Within GGA-PBEsol, BaPdCuGa (R3m) is found to have a softest optical mode frequency at q = 0 (negative if unstable) of 48.18 cm^-1.

tetragonal Hf4Nb4Ni3Pd (I4mm) was studied in r²SCAN, where its formation energy per atom equals -0.24 eV/atom.

Within GGA-PBEsol, Mg2PtPd (Cmmm) (remark: without LO-TO splitting) is found to have a highest-frequency Γ mode without LO–TO splitting of 325 cm^-1.

Within MACE-MPA-0 (machine-learned potential), rhombohedral ZnAl2TiO6 (R3) is found to have a volume of 9.6 Å³/atom.

Within LDA, trigonal TiRe3S5Te3 (P3m1) is found to have a volume of 19.2 Å³/atom.

rhombohedral CoPt2NiSi2 (R3m) ((0001) biaxial strain, ε = +1.5%) was studied in r²SCAN, where its volume equals 13.7 Å³/atom.

rhombohedral ordered Ga0.5Al0.5P (R3m) (at p = 4.5 GPa) was studied in GGA-PBEsol, where its volume equals 19.3 Å³/atom.

Within HSEsol, orthorhombic AgLiCu2Br4 (I222) (using the KLiCu2Br4 cell parameters) is found to have a calculated energy gap of 2.09 eV.

tetragonal CsCaH2F (P4/mmm) was studied in r2SCAN+D3(BJ)-ATM, where its softest optical mode frequency at q = 0 (negative if unstable) equals 99.26 cm^-1, its mean high-frequency relative permittivity equals 2.915, its isotropically averaged refractive index n(λ → ∞) equals 1.707 and its optical birefringence (extraordinary minus ordinary) equals -0.007.

Within GGA-PBEsol, LuScV2O8 (I-4) (remark: without LO-TO splitting) is found to have a highest-frequency Γ mode without LO–TO splitting of 824 cm^-1.

Al2Se5 (C2/m) (-3% uniaxial strain along [010], other dimensions held) was studied in LDA, where its softest optical mode frequency at q = 0 (negative if unstable) equals 54.23 cm^-1.

orthorhombic gallium tantalate (Cmmm) was studied in GGA-PBEsol, where its effective mass of electrons equals 0.60 m_e.

cubic perovskite strontium ferrate(IV) (Pm-3m) (+3% biaxial (110) strain at constant perpendicular cell length) was studied in HSE06, where its softest optical mode frequency at q = 0 (negative if unstable) equals 120.5 cm^-1.

Within BEEF-vdW, monoclinic Sc3Co6AlIn2 (C2/m) is found to have a calculated energy gap of 0.00 eV.

Cu2ZnPbSe4 (I-42m) was studied in GGA-PBEsol, where its volume equals 23.4 Å³/atom.

LaCo2Ag (P4/mmm) was studied in GGA-PBEsol, where its crystal density equals 9.305 g/cm3, its average nearest-neighbor distance ⟨dNN⟩ equals 2.791 Å, its a equals 4.221 Å, its lattice parameter c equals 3.651 Å and its average distance from the La site to its 12 nearest neighbors equals 2.856 Å.

Within SOGGA, hexagonal TaZr2 (P6/mmm) is found to have a calculated energy gap of 0.00 eV.

Within optB88-vdW, orthorhombic calcium orthostannate (Pbam) ((001) biaxial strain, ε = -1.5%) is found to have a calculated energy gap of 3.02 eV. Experimentally, unstrained Ca2SnO4 (Pbam) has a band gap of 5.05 eV.

scheelite hafnium germanate ((001) biaxial strain, ε = +2.4%) was studied in SevenNet-l3i5 (machine-learned potential), where its volume equals 10.8 Å³/atom. Measurements on unstrained HfGeO4 (I41/a) find a volume of 10.34 Å³/atom (diffraction).

Lu5TlWO12 (P1) was studied in GGA-PBEsol, where its volume equals 12.8 Å³/atom.

K2Mg2Si2O7 (P-31m) (at 3 GPa) was studied in GGA-PBEsol (remark: without LO-TO splitting), where its highest-frequency Γ mode without LO–TO splitting equals 940 cm^-1.

orthorhombic InGa2NAs2 (Imm2) was studied in HSE06, where its formation energy per atom equals -0.14 eV/atom.

monoclinic RhScBr6 (C2) was studied in N12 (remark: doubtful), where its effective mass of electrons equals 2.95 m_e.

monoclinic ordered GaAs0.8Sb0.2 (Cm) was studied in GFN1-xTB (tight binding), where its bulk modulus K equals 56 GPa.